DFT results

GFN1-xTB (tight binding) run on SnSi4C5 [Imm2] finished: volume = 11.6 Å³/atom
DFT (r2SCAN) run on Cs3TlF4 [R3m], -2% biaxial strain in the (0001) plane finished: lowest optical phonon at the zone centre (negative if imaginary) = 32.76 cm⁻¹
HSE06+BSE run on rhombohedral SrAl2B2O7 [R32], cell parameters taken from CaAl2B2O7 finished: binding energy of the lowest direct exciton = 1.183 eV, energy of the lowest bright exciton = 5.452 eV, refractive index at 589 nm with excitons = 1.640
HSE06+D3 run on SrOBr [C2/m] finished: calculated smallest direct gap = 5.068 eV
DFT (r2SCAN) run on α-gallium mononitride, ε_biax = +3% in the (10-10) plane, all other strains zero (remark: without LO-TO splitting) finished: highest zone-center phonon = 639 cm-1 [expt.: unstrained GaN (P63mc): highest zone-centre phonon = 692 cm⁻¹ (300 K, inelastic x-ray scattering)]
hybrid DFT (HSE06) run on Sn2HfGeN4 [Cm] finished: calculated band gap = 1.84 eV
M06-SX run on CuPtNiAl3 [P4mm] finished: density of states within about 0.2 eV of the Fermi level = 0.208 states/eV per atom
DFT (r2SCAN) run on orthorhombic Cd2Zn2SSe3 [Amm2] finished: formation energy = -0.81 eV/atom
evGW0@PBEsol run on cubic MgPdF6 [Fm-3m] finished: calculated band gap = 5.98 eV
HSE06+D3(BJ) run on monoclinic Sr2SnI6 [C2/m] finished: calculated smallest direct gap = 3.125 eV, hole mass (harmonic mean over directions) = 0.860 m_e, shear modulus (Hill average) = 7.01 GPa, Young's modulus (Hill average) = 18.27 GPa, Poisson's ratio (Hill average) = 0.304
DFT (r2SCAN) run on rhombohedral TlFeB2O6 [R-3], cell parameters taken from InFeB2O6 (remark: without LO-TO splitting) finished: highest zone-center phonon = 1260 cm-1
WC run on trigonal YHf2N3 [P-3m1], -2% uniaxial strain parallel to [0001] finished: density of states within about 0.2 eV of the Fermi level = 0.253 states/eV per atom
MS-PBEl run on Zr2CoSi2 [C2/m], +1.6% uniaxial strain along [010] finished: density of states within about 0.2 eV of the Fermi level = 0.684 states/eV per atom
PET-OMAD-S+D3(BJ) (machine-learned potential) run on rhombohedral MgTe (magnesium telluride) [R-3m], -3% uniaxial strain parallel to [11-20] finished: volume = 29.6 Å³/atom [expt.: unstrained MgTe (P63mc): volume = 33.00 Å³/atom (diffraction)]
DFT (r2SCAN) run on BaPdSb2 [Cmcm] (remark: doubtful) finished: density of states within about 0.2 eV of the Fermi level = 0.300 states/eV per atom
DFT (LDA) run on orthorhombic Cu3Zn [Pmm2] finished: density of states within about 0.2 eV of the Fermi level = 0.258 states/eV per atom, mean Fermi velocity = 10.03 10⁵ m/s
DFT-PBEsol run on tetragonal Cd2GeSe4 [I-42m], biaxially strained by +0.8% in the (001) plane finished: static dielectric constant = 10.6
HISS run on downeyite (selenious anhydride), biaxially strained by -2% in the (001) plane finished: calculated smallest direct gap = 6.058 eV
DFT-PBEsol run on Sr2SnGaSi [Pm] finished: formation energy = -0.52 eV/atom
hybrid DFT (HSE06) run on tetragonal Pt2CuAl [P4/mmm] (remark: doubtful: it includes the strain energy of another functional's geometry) finished: formation energy = -0.85 eV/atom
LDA+U run on orthorhombic CuSiO3 (copper(II) metasilicate) [Pmma], +1.5% uniaxial strain parallel to [010] (remark: not the ground state) finished: largest spin moment on one atom = 0.699 μB
DFT-PBEsol run on hexagonal RbScO2 [P6_3/mmc] (remark: without LO-TO splitting) finished: highest zone-center phonon = 584 cm-1
SOGGA run on TiAl4 [I4/m] finished: density of states within about 0.2 eV of the Fermi level = 0.652 states/eV per atom
DFT (r2SCAN) run on orthorhombic CsCdZn3As3 [Pmm2] finished: lowest optical phonon at the zone centre (negative if imaginary) = -75.28 cm⁻¹